Calculated properties

Within HSE06 hybrid DFT, Ba2Na4Sn2SeS5Te2 (Cm) is found to have a calculated smallest direct gap of 2.876 eV. Within DFT-LDA, orthorhombic Ca3MgS4 (Cmmm) is found to have a calculated smallest direct gap of 2.306 eV. Within DFT-LDA, hexagonal Ba3RhC3N3 (P6_3/m) (at 8 GPa) is found to have a calculated smallest direct gap of 1.276 eV. tetragonal ZnB2GeN4 (I-42m) was studied in HSE06 hybrid DFT, where its calculated smallest direct gap equals 4.888 eV. tetragonal K2UO4 (I4/mmm) was studied in DSH, where its calculated smallest direct gap equals 6.273 eV. rhombohedral Mg2NCl (R-3m) was studied in HSE06@PBE, where its calculated smallest direct gap equals 3.742 eV. In the lab, GaTe0.5Se0.5 (alloy, monoclinic, C2/m) shows a band gap of 1.8 eV (nanostructure, photoluminescence). orthorhombic Ga2TeSe (Ima2) was studied in evGW0@r²SCAN, where its calculated smallest direct gap equals 0.633 eV. Within M06-SX, triclinic C7H5NTe5 (P-1) (remark: doubtful: the cells may differ in a second way, such as a distortion that only some of them made, so their differences needn't come from the stated change) is found to have a calculated smallest direct gap of 0.747 eV. monoclinic C6H6Se4 (P2_1) was studied in DFT-LDA, where its calculated smallest direct gap equals 0.792 eV. LiBaTeF (P4/nmm) was studied in RS-DDH, where its calculated smallest direct gap equals 3.880 eV. tetragonal Cs2SnCl4I2 (I4/mmm) was studied in r2SCAN meta-GGA, where its calculated smallest direct gap equals 1.695 eV. Within HSE06 hybrid DFT, cubic NaAg2AlH6 (Fm-3m) is found to have a calculated smallest direct gap of 2.019 eV and a hole mass (harmonic mean over directions) of 0.827 m_e. Ba2SrWO6 (C2/m) was studied in DFT-LDA, where its calculated smallest direct gap equals 2.995 eV. Within HSE06 hybrid DFT, tetragonal Ba2MgS2Br2 (I4/mmm) (+3.6% biaxial strain in the (001) plane) is found to have a calculated smallest direct gap of 3.929 eV, an energy relative to the unstrained cell of 18.02 meV/atom and a mean in-plane stress, positive in tension of 2.606 GPa. monoclinic Ge4SSe2Te (Pm) (+1.5% shear strain between [010] and [100]) was studied in rev-vdW-DF2, where its calculated smallest direct gap equals 0.674 eV. Within evGW@r²SCAN, trigonal PbSn2S3 (P-3m1) (on the lattice of PbSn2Se3) is found to have a calculated smallest direct gap of 0.360 eV. Within mTASK, monoclinic SnF4 (C2/c) (at 3 GPa) is found to have a calculated smallest direct gap of 5.668 eV. orthorhombic SO2 (Aea2) was studied in evGW0@r²SCAN, where its calculated smallest direct gap equals 8.172 eV. rhombohedral NaLaIn2I6 (R3) was studied in RS-DDH, where its calculated smallest direct gap equals 3.594 eV. rhombohedral RhTeBr (R3m) was studied in HSE06 hybrid DFT, where its calculated smallest direct gap equals 2.071 eV and its hole mass (harmonic mean over directions) equals 0.807 m_e. Within SCAN, CsHgInF6 (P312) is found to have a calculated smallest direct gap of 3.698 eV. Within HSE06 hybrid DFT, monoclinic Zn4SeTe2S (Cm) (+0.8% uniaxial strain along [001]) is found to have a calculated smallest direct gap of 1.799 eV, a hole mass (harmonic mean over directions) of 0.345 m_e, an energy relative to the unstrained cell of 0.309 meV/atom and a uniaxial stress, positive in tension of 0.565 GPa. KAg3ZrSe2S2 (Cmm2) (+2% biaxial strain in the (001) plane) was studied in vdW-DF3-opt2, where its calculated smallest direct gap equals 1.645 eV. Within HSE06 hybrid DFT, monoclinic Cs4MgCdPb2 (C2/m) is found to have a calculated smallest direct gap of 0.536 eV. Within optB88-vdW, trigonal NaLi2LaBi2 (P-3m1) is found to have a calculated smallest direct gap of 0.848 eV. Within DFT (PBEsol), rhombohedral HfZr3SnO10 (R3m) is found to have a calculated smallest direct gap of 3.107 eV. Cu2HgSiSeTe3 (Cm) (+3% biaxial strain in the (100) plane) was studied in HSE03, where its calculated smallest direct gap equals 0.406 eV. As measured, ZnS (P63mc) has a band gap of 3.91 eV (2H, 2 K, gap at Gamma). Within HSE06 hybrid DFT, wurtzite ZnS (P63mc) (started as wurtzite) is found to have a calculated smallest direct gap of 3.453 eV. orthorhombic In3GaP3Sb (Amm2) was studied in HSE06 hybrid DFT, where its calculated smallest direct gap equals 0.838 eV, its hole mass (harmonic mean over directions) equals 0.144 m_e, its shear modulus (Hill average) equals 35.08 GPa, its Young's modulus (Hill average) equals 89.12 GPa, its Poisson's ratio (Hill average) equals 0.270 and its Vickers hardness (empirical estimate) equals 5.297 GPa. Within r²SCAN+D3(BJ), monoclinic RuO4 (C2/c) (at 3 GPa) is found to have a calculated smallest direct gap of 2.519 eV. Within HSE06+D3(BJ), triclinic C4H5BrN2O (P-1) is found to have a calculated smallest direct gap of 5.126 eV. orthorhombic Ga2In2B2AsSb5 (Pmm2) (at 4.5 GPa) was studied in HSE06 hybrid DFT, where its calculated smallest direct gap equals 0.549 eV.